DFT results

At the PBEsol level, cubic MnGa4 intermetallic (Im-3m) ((001) plane strained biaxially by +3.6%) shows a near-Fermi-level density of states (DOS, window half-width ≈ 0.4 eV) of 0.364 states/eV per atom and a maximum spin magnetic moment on a single atom of 1.383 μB. Measurements on MnGa4 (Im-3m) find an ordered moment of 0.8 μB (for Mn, at 1.5 K, by neutron powder diffraction, on a polycrystal).
According to PBE, CrNiO2 (P3m1) (remark: doubtful) has a near-Fermi-level density of states (DOS, window half-width ≈ 0.4 eV) of 0.668 states/eV per atom and a spin polarisation near the Fermi level of -40.86 %.
According to RPBE, tetragonal lanthanum lead antimonide La4PbSb2 (I-42d) ((001) plane strained biaxially by +2.4%) (remark: doubtful: the average over energy may be far from the value at the Fermi level itself, and can even change the other way) has a near-Fermi-level density of states (DOS, window half-width ≈ 0.4 eV) of 0.820 states/eV per atom.
At the SCAN level, TaNbW2 (C2/m) (C2/m order with 44% unlike pairs) shows a near-Fermi-level density of states (DOS, window half-width ≈ 0.4 eV) of 0.688 states/eV per atom.
According to WC, orthorhombic platinum silicide Pt7Si4 (Imm2) ((100) plane strained biaxially by -0.5%) has a near-Fermi-level density of states (DOS, window half-width ≈ 0.4 eV) of 0.319 states/eV per atom.
According to optB86b-vdW, hexagonal ScMn6Sn6 intermetallic (P6/mmm) (spin-polarized, FM) has a near-Fermi-level density of states (DOS, window half-width ≈ 0.4 eV) of 0.552 states/eV per atom, a spin polarisation near the Fermi level of -15.08 % and a maximum spin magnetic moment on a single atom of 2.244 μB. Experimentally, ScMn6Sn6 (P6/mmm) has an ordered moment of 2.19 μB (for Mn, 2 K, neutron diffraction).
According to LDA, orthorhombic ordered Hf0.25Ti0.75Si2 (C222) ((001) plane strained biaxially by +1%) has a near-Fermi-level density of states (DOS, window half-width ≈ 0.4 eV) of 0.353 states/eV per atom.
At the PBEsol level, monoclinic ordered Ta0.5Nb0.5Ge2 (P2) shows a near-Fermi-level density of states (DOS, window half-width ≈ 0.4 eV) of 0.331 states/eV per atom.
According to WC, cubic iron germanide Fe13Ge3 (Pm-3m) has a near-Fermi-level density of states (DOS, window half-width ≈ 0.4 eV) of 0.869 states/eV per atom, a spin polarisation near the Fermi level of -12.38 % and a maximum spin magnetic moment on a single atom of 2.482 μB.
According to PBE, trigonal ordered Ta0.5Nb0.5N (P3m1) has a near-Fermi-level density of states (DOS, window half-width ≈ 0.4 eV) of 0.438 states/eV per atom.
According to PBEsol, TiNbN2 (P2/m) has a near-Fermi-level density of states (DOS, window half-width ≈ 0.4 eV) of 0.411 states/eV per atom.
At the PW91 level, cubic manganese iron indium oxide MnFeIn4O8 (F-43m) ((001) plane strained biaxially by -1%) (remark: not the ground state; doubtful) shows a near-Fermi-level density of states (DOS, window half-width ≈ 0.4 eV) of 0.225 states/eV per atom and a spin polarisation near the Fermi level of -90.27 %.